First-principles data

* Mg6Sn5P12 (I-43m): HSE calculated VBM–CBM gap 0.99 eV
* Li6SbOF (F-43m): HSE calculated VBM–CBM gap 1.54 eV
* MoO3 (R-3c): r²SCAN calculated VBM–CBM gap 0.68 eV [measured: MoO3 (orthorhombic alpha-MoO3, Pnma): band gap = 3.2 eV]
* Li3N2Ni2 (Pmm2): r²SCAN calculated VBM–CBM gap 0.00 eV
* GeNb2O7 (P-1): r2SCAN+rVV10 calculated VBM–CBM gap 2.96 eV
* BaMgZrTe4 (I-4): DD-r2SCANH with spin-orbit coupling calculated VBM–CBM gap 2.26 eV
* NbB (I41/amd): HSE calculated VBM–CBM gap 0.00 eV [measured: NbB (B_f, Cmcm): band gap = 0 eV (a metal, no gap)]
* Ag2CuTe4V (P-42m): HSE calculated VBM–CBM gap 1.09 eV
* SiTe2 (Ibam): HSE calculated VBM–CBM gap 0.42 eV
* PbSr3Te4 (Pm-3m): r2SCAN+rVV10 calculated VBM–CBM gap 1.66 eV
* MnPdPt (P4/mmm): r²SCAN calculated VBM–CBM gap 0.00 eV
* Mn4Pd3Pt (I4/mmm): r²SCAN calculated VBM–CBM gap 0.00 eV
* thorite (O4SiTh): HSE calculated VBM–CBM gap 6.92 eV
* orthorhombic PdS2: HSE06 with spin-orbit coupling calculated VBM–CBM gap 0.81 eV [measured: band gap = 0.7 eV]
* F2Na15O18ReSn4 (P2): HSE calculated VBM–CBM gap 1.62 eV
* RuSiO4 (I41md): HSE calculated VBM–CBM gap 1.81 eV
* O5Sr4Zn (Pca21): r²SCAN calculated VBM–CBM gap 2.57 eV
* Nb9O25V (P4/n): r2SCAN+rVV10 calculated VBM–CBM gap 2.52 eV
* Fe6O12U (R-3): HSE calculated VBM–CBM gap 3.17 eV
* γ-CuI (F-43m): HSE calculated VBM–CBM gap 2.68 eV [measured: band gap = 3.06 eV (sphalerite, 298 K)]
* FRhS (P63mc): HSE calculated VBM–CBM gap 2.49 eV
* Fe2Ir3 (R-3m): r²SCAN calculated VBM–CBM gap 0.00 eV
* AsInTe3Zn3 (Pmm2): HSE calculated VBM–CBM gap 1.68 eV
* LuIrO4 (P21/c): HSE calculated VBM–CBM gap 1.36 eV
* Br4SeZn (I-4): HSE calculated VBM–CBM gap 2.95 eV
* GeH3N2NaO3Rb4 (P-1): DD-r2SCANH with spin-orbit coupling calculated VBM–CBM gap 4.94 eV
* Cu3Zr (P21/c), non-spin-polarized: r²SCAN calculated VBM–CBM gap 0.00 eV
* NaBaAlWO6 (P1): HSE calculated VBM–CBM gap 4.75 eV
* Ni5SbSe2 (I4/mmm): r²SCAN calculated VBM–CBM gap 0.00 eV
* Cd2Fe2S10Zn5 (P21): HSE calculated VBM–CBM gap 1.39 eV
* defect chalcopyrite Ga2Se4Zn: HSE calculated VBM–CBM gap 2.52 eV [measured: band gap = 2.2 eV (defect chalcopyrite, 298 K, approximate)]
* B2GeMgO6 (R-3): HSE calculated VBM–CBM gap 6.60 eV